With r2SCAN, we obtain for V_Ge[0] (site 7 of 10) in trigonal SnGe5 (No. 156) (48-atom cell, Sn-rich) an energy of formation of 2.70 eV. With MACE-MPA-0 (machine-learned potential), we obtain for rhombohedral BaPdGe2 (No. 166) a Voigt–Reuss–Hill shear modulus of 20.13 GPa, a VRH-averaged elastic modulus E of 54.44 GPa, an elastic constant C11 of 112.7 GPa, an elastic constant C12 of 59.42 GPa, an elastic constant C13 of 35.04 GPa and an elastic constant C33 of 82.45 GPa. Calculations on hexagonal SrCu3 (11-20) (No. 194) (10.4 Å film) with PET-MAD-S 1.6 (machine-learned potential) yield a surface energy of 1.05 J m-2. With PBEsol, we obtain for rhombohedral Co2Pd3 (10-11) (No. 166) (6.9 Å film) a calculated E_gap of 0.00 eV. With r2SCAN, we obtain for the (100) surface of Nb2Ni (I4/mcm) (6.2 Å film) a work function φ of 3.50 eV. With PBEsol+DMFT, we obtain for tetragonal Ti2CO (No. 123) a largest local d moment surviving at long times in the paramagnet of 0.155 μ_B, an instantaneous d-shell moment (maximum over sites) of 1.511 μ_B and a quasiparticle mass renormalization of 1.240. Calculations on a neutral Ca vacancy in 6R-CaSi2 (R-3m) (24-atom cell, Si-rich) with revTPSS (remark: doubtful: it includes the strain energy of another functional's geometry) yield an energy of formation of 1.48 eV. Calculations on Ga2NP (Cm) with r2SCAN (remark: doubtful: the gap is so narrow that the bands may be crossed or inverted) yield a calculated lowest direct band-gap energy E_dir of 0.143 eV. Calculations on Sc4Sb4SeS3 (I4mm) with PBEsol yield a V/N of 21.4 Å^3/atom. Calculations on a 2D sheet of monoclinic ordered BiSbS1.5Te1.5 (No. 10) (2 layers) with HISS yield a conduction band minimum below the vacuum level of 4.83 eV. Calculations on P_Cu[0] (next to 12 Cu) in cubic Cu7P (No. 225) (32-atom cell, P-rich) with PBEsol yield an energy of formation of -0.42 eV. Calculations on monoclinic FeSeS (010) (No. 14) (5.5 Å film) with r2SCAN+rVV10 yield a surface energy of 1.44 J m-2. Calculations on tetragonal Nb5Se4 (110) (No. 87) (7.0 Å film) with r2SCAN yield a work function φ of 3.59 eV. With BEEF-vdW, we obtain for triclinic lithium cadmium borate (001) (No. 2) (11.0 Å film) (remark: doubtful: it includes the strain energy of another functional's geometry) a surface energy of 0.35 J m-2. Calculations on tetragonal CuCd2GaTe4 (No. 121) with PBEsol+D3 yield an electron effective mass of 0.04 m0. Calculations on trigonal ordered In0.25Al0.75As0.75Sb0.25 (No. 156) with r2SCAN yield a directionally averaged hole effective mass (harmonic mean) of 0.247 m0. With HSE06, we obtain for Ag_Ni (12-fold site) in tetragonal Ni5InP (No. 123) (1 in 20) a density of electronic states g(E) within roughly 0.4 eV on either side of the Fermi level of 0.210 states/eV per atom. Calculations on orthorhombic Fe2Ni (No. 62) with PET-OMat-S (machine-learned potential) yield a K0 of 146 GPa. In experiments on Fe2Ni (alloy, Fm-3m), the bulk modulus is 101.6 GPa (298 K, adiabatic). With LDA, we obtain for tetragonal ZrV2Ga4 (101) (No. 139) (8.0 Å film) a work function φ of 4.85 eV. Calculations on V_Pd[0] in tetragonal MnPd2Ga (No. 139) (32-atom cell, from the pure elements) with r2SCAN yield an energy of formation of 1.68 eV. With r2SCAN, we obtain for rock-salt InSe (Fm-3m) a K0 of 58 GPa. Experimentally, InSe (Fm-3m) has a bulk modulus of 51.2 GPa (rock-salt, high-pressure phase, equation of state extrapolated to zero pressure, powder XRD). With r2SCAN, we obtain for the (110) surface of Nb2MoZn (P4/mmm) (6.9 Å film) a work function φ of 4.63 eV. With PBEsol, we obtain for a neutral C vacancy in Ca2NiC2 (P-3m1) (30-atom cell) a density of electronic states g(E) within roughly 0.4 eV on either side of the Fermi level of 0.529 states/eV per atom. Calculations on tetragonal Hf4RuZn3 (No. 123) with HSE06 yield a calculated E_gap of 0.00 eV. With PBEsol, we obtain for tetragonal ordered CrFe2Al0.5Ga0.5 (No. 115) (remark: doubtful) a magnetic moment of 0.64 Bohr magnetons per atom. With TASK, we obtain for a (111) film of Cs2ThI6 (about 14 Å thick (on the ordered crystal's own axes), with Cl for the outermost I) an IP of 5.92 eV. With HSE03, we obtain for a (010)-oriented slab of FePd5 (about 11 Å thick, with Pt for the outermost Pd) a magnetic moment of 0.89 Bohr magnetons per atom. Calculations on triclinic Ca3Zr3Te3S2O16 (No. 1) (middle pair) with MACE-MPA-0 (machine-learned potential) yield a pair association energy (negative favors association) of 0.196 eV. With HSE06, we obtain for orthorhombic Pt5NiCu6 (001) (No. 71) (11.4 Å film) (remark: doubtful: it includes the strain energy of another functional's geometry) a surface energy of 1.36 J m-2. With PET-MAD-S 1.6 (machine-learned potential), we obtain for a neutral Sn-on-S antisite in PbSnSSe (P2/m) (32-atom cell, from the pure elements) an energy of formation of 2.14 eV. Calculations on orthorhombic ZrIrGa2 (110) (No. 63) (7.7 Å film) with HSE12s yield a work function φ of 3.49 eV. Calculations on TaSe3 (P21/m) with PET-OMat-S (machine-learned potential) (remark: doubtful: it includes the strain energy of another functional's geometry) yield a formation energy per atom of -0.63 eV per atom.